First-principles data

Within PET-OMat-S (machine-learned potential), GaBN2 (R3m) (remark: without LO-TO splitting) is found to have a top zone-centre optical mode of 1051 cm-1.

Li3VNi3O8 (R-3m) was studied in GGA-PBE, where its formation enthalpy equals -1.50 eV/atom.

Within MACE-MPA-0 (machine-learned potential), BaAgBi (P63/mmc) is found to have a Voigt–Reuss–Hill shear modulus of 19.58 GPa, a Hill Young's modulus E_H of 48.03 GPa, a C11 of 68.80 GPa, a C12 of 23.88 GPa, a C13 of 15.40 GPa and a C33 of 34.65 GPa.

ordered InP0.5As0.5 (Pm) ((001)-plane biaxial strain: +1%, cell clamped out of plane) was studied in GGA-PBEsol, where its ⟨d_NN⟩ equals 2.589 Å, its shortest In–neighbor distance in the first coordination shell equals 2.559 Å and its distance from indium to the furthest atom in its first coordination sphere equals 2.649 Å.

SnO2 (C2) ((001)-plane biaxial strain: -1%) was studied in rigid-ion Morse (force field), where its atomic volume equals 31.8 Å³ per atom. In experiments on unstrained SnO2 (P42/mnm), the volume is 11.91 Å³/atom (diffraction).

zinc blende GaN (F-43m) (+2.25% [111] uniaxial strain) was studied in Tersoff (force field), where its strain energy equals 5.675 meV/atom and its σ (uniaxial, tension positive) equals 7.141 GPa.

Within GGA-PBEsol, Cr5VC4 (P-3m1) is found to have a crystallographic density D_x of 6.308 g cm⁻³, a ⟨d_NN⟩ of 1.947 Å, a unit-cell parameter a of 2.875 Å, a c of 13.21 Å and an avg. 1NN shell distance (Cr site) of 1.963 Å.

Sn5GeSi4 (Imm2) was studied in PBE+D3 (remark: doubtful: it includes the strain energy of another functional's geometry), where its formation enthalpy equals 0.14 eV/atom.

Mn3Ir (P63/mmc) ((10-10)-plane biaxial strain: +0.8%) was studied in PET-OMAD-S (machine-learned potential), where its strain energy equals 2.451 meV/atom and its average in-plane stress (σ_xx + σ_yy)/2 (tensile > 0) equals 4.238 GPa.

ScTaP2 (P-6m2) (P-6m2-ordered, unlike-pair fraction 5%) was studied in PET-MAD-S 1.6 (machine-learned potential), where its atomic volume equals 17.5 Å³ per atom.

Within GGA-PBEsol, Mg2Cd2SeTe3 (Amm2) (+1% [001] uniaxial strain) is found to have a calculated energy gap of 1.01 eV.

Within GGA-PBE, MgZn2O3 (Cm) (+2.4% [100] uniaxial strain) is found to have an atomic volume of 12.4 Å³ per atom.

GeNbCSn (Pmm2) was studied in LDA, where its calculated energy gap equals 0.00 eV.

Within GGA-PBE, Mn5Si3-type Nb5Si3 is found to have a crystallographic density D_x of 6.975 g cm⁻³, a ⟨d_NN⟩ of 2.614 Å, a unit-cell parameter a of 7.565 Å, a c of 5.273 Å and an avg. 1NN shell distance (Nb site) of 2.954 Å. As measured, it has a density of 7.05 g/cm³ (hexagonal, stabilized by carbon, nitrogen and boron) and a = 7.52, c = 5.238 Å (D8_8).

Within SevenNet-0 (machine-learned potential), ZrO2 (P42/nmc) is found to have a Voigt–Reuss–Hill shear modulus of 39.33 GPa, a Hill Young's modulus E_H of 108.6 GPa, a C11 of 318.3 GPa, a C12 of 202.5 GPa, a C13 of 51.54 GPa and a C33 of 209.4 GPa. Experiment gives ZrO2 (P42/nmc) a Young's modulus of 200 GPa (tetragonal, ceramic). Experiment gives ZrO2 (monoclinic, P21/c) a shear modulus of 96.5 GPa.

Within GGA-PBE, NaInO2 (R-3m) (remark: without LO-TO splitting) is found to have a top zone-centre optical mode of 518 cm-1.

wurtzite BeSe (P63mc) was studied in GFN1-xTB (tight binding), where its atomic volume equals 17.0 Å³ per atom.

Within MACE-MPA-0 (machine-learned potential), Cd2HfSnO6 (I4/m) is found to have a formation enthalpy of -2.04 eV/atom.

Within GGA-PBE, SnSiO4 (R-3m) is found to have a hole eff. mass (directional harmonic avg.) of 2.417 m0.

Within PBE+D3(BJ), Bi2Te3-type In2Te3 is found to have an atomic volume of 30.0 Å³ per atom. In the lab, In2Te3 (F-43m) shows a volume of 35.18 Å³/atom (diffraction).

Within GGA-PBE, Pd2CuAg (C2/m) (same cell size and shape as Pd2AuAg) is found to have a ⟨d_NN⟩ of 2.804 Å and an average distance from the Cu site to its 12 nearest neighbors of 2.842 Å.

Within PET-MAD-S 1.6 (machine-learned potential), MoGeSi (I4mm) ((001)-plane biaxial strain: +3%, cell clamped out of plane) is found to have a strain energy of 34.74 meV/atom and an average in-plane stress (σ_xx + σ_yy)/2 (tensile > 0) of 12.44 GPa.

Ga5AlSb6 (Cm) was studied in PET-OMat-S (machine-learned potential), where its lowest optical phonon frequency at Γ (imaginary shown as negative) equals 42.35 cm-1.

Within GGA-PBEsol, RuGe (Pm-3m) (+1.2% uniaxial strain along [001]) is found to have a strain energy of 2.121 meV/atom and a σ (uniaxial, tension positive) of 4.340 GPa.

Within PBE+D3(BJ), Ga4TeSe3 (P3m1) (+0.75% uniaxial strain along [1-100]) is found to have an atomic volume of 26.0 Å³ per atom.

Within GGA-PBE, AgAl3 (P4/mmm) (remark: doubtful) is found to have an average electron speed at the Fermi level of 9.149 10⁵ m/s.

Within PW91, an ultrathin sheet of TiSe2 is found to have a lowest optical phonon frequency at Γ (imaginary shown as negative) of 105.5 cm-1.

Within LDA, AlB7N8 (Cm) (at 4 GPa) (remark: doubtful) is found to have a CBM effective mass of 0.92 m0.

Within GGA-PBE, HgBiS2 (P3m1) is found to have a DOS within ~0.2 eV of E_F of 0.546 states/eV per atom and an average electron speed at the Fermi level of 3.145 10⁵ m/s.

B2 PdLi was studied in LDA, where its atomic volume equals 12.1 Å³ per atom. In experiments on it, the volume is 13.31 Å³/atom (diffraction).

Within GFN1-xTB (tight binding), CoNi2Si6 (I4/mmm) (at 3 GPa) is found to have an atomic volume of 14.1 Å³ per atom.

Within r²SCAN, BC2As (Pmm2) (+1% biaxial strain in the (100) plane) is found to have a DOS within ~0.2 eV of E_F of 0.014 states/eV per atom.